Calculated properties

When orthorhombic ZrTaCo2H6 [Amm2] is calculated with DFT-r2SCAN, the largest atom-resolved magnetic moment is 1.05 μ_B, the μ_0M is 0.00 T, the unsigned degree of spin polarisation at E_F is 0.0 % and the energy gain of the FM state over the most stable alternative spin configuration is -18 meV per magnetic atom.

We ran DFT-PBEsol on NaNbTe2 [P63/mmc] and found that its total magnetic moment per atom is 0.00 Bohr magnetons per atom.

When rhombohedral PbSnTe2 [R-3m] is calculated with DFT-HSE06, the computed smallest valence-to-conduction band separation at the same k-point is 0.71 eV.

When orthorhombic CrC2O4·2H2O [I222] is calculated with r2SCAN+U+rVV10, the ρ is 1.93 g/cc and the energy relative to the most stable decomposition products is 172 meV per atom.

We ran DFT-r2SCAN on tetragonal WMn2Co4Si [P4/mmm] and found that its formation enthalpy is -0.23 eV atom⁻¹.

When NaBiO2 [C2/c] is calculated with DFT-HSE06, the volume per atom is 15.8 A^3/atom. As measured, NaBiO2 (C2/c) has a volume of 15.60 Å³/atom (diffraction).

When rhombohedral LaAg4Sb2 [R-3m] (spin-unpolarized) is calculated with DFT-r2SCAN, the volume per atom is 22.8 A^3/atom.

We ran DFT-r2SCAN on EuCdSn [P63mc] and found that its K_0 is 46 GPa.